- Au$_{2}$Y (space group I4/mmm): PBE0 volume 20.9 Å³ per atom
- titanium silicocarbide MAX phase: PBEsol, at 300 K with vibrations, on the crystal relaxed again in that volume 11.9 Å³ per atom; vs observed: volume 11.89 Å³/atom (diffraction)
- aragonite (calcium carbonate): HSE06+D3 volume 11.0 Å³ per atom; vs observed: volume 11.35 Å³/atom (diffraction)
- CdI2-type nickel ditelluride: LDA volume 21.3 Å³ per atom; vs observed: volume 22.94 Å³/atom (diffraction)
- alpha-MoSi2 (space group I4/mmm): OFR2 volume 13.3 Å³ per atom; vs observed: volume 13.42 Å³/atom (diffraction)
- antifluorite dilithium telluride: GGA-PBEsol volume 22.4 Å³ per atom; vs observed: volume 22.93 Å³/atom (diffraction)
- Ba(IO3)2·H2O (space group C2/c): PBE0 volume 15.3 Å³ per atom; vs observed: volume 14.91 Å³/atom (diffraction)
- scheelite-type barium molybdate(VI) (space group I4$_{1}$/a): r²SCAN volume 16.8 Å³ per atom; vs observed: volume 16.67 Å³/atom (298 K, diffraction)
- filled skutterudite Fe$_{4}$CeP$_{12}$ (space group Im$\bar{3}$): optB88-vdW volume 14.1 Å³ per atom
- La3Se4 (space group I-43d): revPBE volume 27.5 Å³ per atom; vs observed: volume 26.56 Å³/atom (diffraction)
- B2 thallous bromide: r²SCAN volume 31.9 Å³ per atom; vs observed: volume 31.52 Å³/atom (diffraction)
- LaCsP$_{4}$O$_{12}$ (space group P2$_{1}$): HSEsol volume 16.2 Å³ per atom; vs observed: volume 16.23 Å³/atom (293 K, diffraction)
- hypodiboric acid (space group P2$_{1}$/c): vdW-DF3-opt2 volume 8.6 Å³ per atom; vs observed: volume 8.98 Å³/atom (273 K, diffraction)
- xenotime erbium orthophosphate: revTPSS volume 11.8 Å³ per atom; vs observed: volume 11.73 Å³/atom (diffraction)
- dicalcium cuprate (space group Immm): GGA-PBEsol volume 12.2 Å³ per atom; vs observed: volume 12.56 Å³/atom (diffraction)
- ferroelectric LN: PBE0 volume 10.5 Å³ per atom; vs observed: volume 10.62 Å³/atom (293 K, diffraction)